First-principles data

formula  space group  case  measured  theory  remark  result
3R-AgInO₂  -  Sb_Ag, 1 out of 7  undoped AgInO2 (3-layer polytype, R-3m): band gap 2.05 eV (powder, diffuse reflectance)  DFT-PBEsol  doubtful: the moment doesn't fit the electron count, so bands are partly filled on this k-mesh  calculated widest gap near the Fermi level 0.792 eV; calculated gap between filled and empty levels 0.000 eV
NaMnSi2O6  C2/c  neutral Mn vacancy, 40-atom cell  -  r2SCAN+rVV10  -  net spin moment of the cell 9 μB; largest spin moment on one atom 2.606 μB
H1 Na2 P1 Zn1 (100) surface  P2₁/m  17.9 Å thick layer  -  hybrid DFT (HSE06)  -  calculated band gap 1.7 eV
La1 Se1 Sn1 (100) surface  I4/mmm  4.2 Å thick layer  -  DFT-PBEsol  -  density of states within about 0.2 eV of the Fermi level 0.767 states/eV per atom
ordered Hg₀.₅Zn₀.₅Te  P3m1  Sb_Te (next to 4 Hg), 1 out of 16  -  SevenNet-0 (machine-learned potential)  -  substitution energy 0.4 eV
Au3 Cu7 (100) surface  C2/m  13.3 Å thick layer  -  HSEsol  -  calculated band gap 0.0 eV
Co3 Mo1 Ru4  Cmm2  -  -  rev-vdW-DF2  -  density of states within about 0.4 eV of the Fermi level 1.197 states/eV per atom; spin polarisation near the Fermi level -1.24 %; largest spin moment on one atom 0.626 μB
tI32-BaGe₃  -  -  -  DFT (r2SCAN)  -  density of states within about 0.4 eV of the Fermi level 0.377 states/eV per atom
Ge4 Pt3 Sr2 Zn1  P-4m2  -  -  optPBE-vdW  doubtful: it includes the strain energy of another functional's geometry  formation energy -0.7 eV/atom
Fe1 Ga2 Pt9  P4/mmm  Zn_Ga, 1 out of 8  -  DFT (r2SCAN)  not the ground state  lattice constant a 3.901 Å; lattice constant c 11.70 Å; mean distance from the doped site to its 12 nearest neighbours 2.767 Å; change in volume per atom -0.122 %
O6 Sc1 Y3  R-3  S_O (site 2 of 2), 1 out of 24  -  evGW0@r2SCAN  -  calculated widest gap near the Fermi level 6.062 eV; calculated gap between filled and empty levels 6.062 eV
alpha-V₂O₅  Pmmn  As_O (2-fold site), 1 out of 20  -  DFT-PBEsol  -  substitution energy 2.8 eV